formula & space group & system & functional & remark & result & measured \\
\hline
scheelite CaO4W & - & - & PBE+D3 & the highest polar mode's & TO phonon frequency at Γ 775 cm^-1 & - \\
A15 Nb3Ge & Pm-3n & - & MS2 & - & lattice parameter along the a axis 5.120 Å & a = 5.167 Å (Cr3Si type, Ge-rich limit of homogeneity range) \\
CRe2 & P6_3/mmc, hexagonal & - & B3LYP & - & cell volume per atom 11.8 Å³ per atom & - \\
hexagonal La2O3 & P-3m1 & - & PET-OMat, Reuss's bound at 300 K, on a structure that the potential relaxed and DFT didn't & - & bulk modulus K 99 GPa & bulk modulus 113 GPa (powder, high-pressure equation of state) \\
9R-BaRuO3 & R-3m & - & MS2 & the same as without the splitting, since it is a metal in MS2 & frequency of the highest optical mode at Γ with LO–TO splitting 638 cm^-1 & - \\
paraguanajuatite (Bi2Se3) & - & - & revPBE+D3 & - & c33 55.2 GPa; c44 36.5 GPa; c66 34.0 GPa & - \\
P2S6Sn & R3, rhombohedral & - & DFT-LDA & - & cell volume per atom 21.1 Å³ per atom & - \\
spinel-type C4HgK2N4 & - & - & HSE06 hybrid DFT & - & calculated E_g (direct) 7.57 eV & - \\
delafossite AgInO2 & - & on the r2SCAN structure & G0W0@r2SCAN & - & calculated E_g (direct) 2.77 eV & smallest direct gap 3.0 eV (3-layer polytype, powder, diffuse reflectance) \\
spinel LiTi2O4 & Fd-3m & - & DFT-LDA & - & spin magnetic moment of Ti 0.00 μ_B & - \\
Magnéli phase O7Ti4 & - & - & r2SCAN meta-GGA & - & cell volume per atom 10.6 Å³ per atom & volume 10.57 Å³/atom (diffraction) \\
paraelectric ISSb & - & - & DFT (PBEsol) & - & lattice parameter along the a axis 8.462 Å; cell parameter along the b axis 4.038 Å; c-axis lattice parameter 10.173 Å & a = 8.52, b = 4.1, c = 10.13 Å (diffraction, on the paper's own axes) \\